Calculated properties

Within DFT (PBE), zinc-blende CdS(110) surface (film 10.3 angstroms in thickness) is found to have an E_vac − E_VBM of 5.94 eV. Experimentally, CdS (phase not stated) has an ionisation energy of 6.7 eV (single crystal, (110) face, 1x1 surface). A neutral Mg vacancy in MgO in I4/mmm, no. 139 ((001)-oriented, in-plane biaxial strain of -1.2%, supercell size 32 atoms) was studied in DFT (PBE), where its largest on-site spin moment equals 0.157 Bohr magnetons. Within DFT (PBEsol), a neutral N vacancy (site 1 of 8) in GeSi2N4 in Pm, no. 6 (28 atoms/cell) is found to have an average outward displacement of the defect's nearest neighbors of -0.097 Å and a maximum atomic displacement in the host lattice of 0.385 Å. Within DFT (r2SCAN), a Sb-for-Te substitution (next to 2 Cd, 1 Mg and 1 Zn) in ordered Mg0.25Cd0.5Zn0.25Te in Amm2, no. 38 (1-in-16 replacement) is found to have a lattice parameter along the a axis of 4.531 Å, a unit cell dimension b of 9.064 Å, a lattice parameter c of 12.90 Å, a ⟨d⟩ from the doped site to its 4 NNs of 2.735 Å and a volume change per atom of -0.064 %. A neutral Mg-on-Ir antisite in Ir2MgO4 in Fd-3m, no. 227 (28 atoms/cell) was studied in DFT (PBEsol), where its average outward displacement of the defect's nearest neighbors equals 0.038 Å and its maximum atomic displacement in the host lattice equals 0.068 Å. Na3AgIn2 in Fd-3m was studied in DFT (PBEsol), where its D(E) averaged from about 0.4 eV below to about 0.4 eV above E_F equals 0.338 states/eV per atom. Within DFT (PBEsol), a neutral Ga-on-In antisite (site 1 of 3) in In3GaO6 in R3 (40-atom cell, from the pure elements) is found to have a ΔE_f of -0.34 eV. ordered Mg0.5Zn0.5O in R-3m, no. 166 was studied in hybrid DFT (HSE06), where its computed widest DOS gap near the Fermi level E_F equals 4.459 eV and its computed gap between the highest occupied and lowest unoccupied levels equals 4.459 eV. In experiments on Mg0.5Zn0.5O (alloy, P63mc), the band gap is 4.5 eV (film). Within vdW-DF, ordered Sn0.25Ge0.25Si0.5O2 in Immm, no. 71 is found to have an E_f of -1.91 eV/atom. A Bi-for-Hf substitution in a sheet of ordered Hf0.5Ti0.5SSe (25% Bi doping) was studied in DFT (PBE), where its D(E) averaged from about 0.4 eV below to about 0.4 eV above E_F equals 0.175 states/eV per atom. W3MoTe4Se4 in Pm was studied in PBE+D3(BJ), where its E_f equals -0.31 eV/atom. Within PBE+D3(BJ), Cu is found to have a V/N of 11.4 Å3/atom. Experimentally, it has a volume of 11.79 Å³/atom (293 K, diffraction).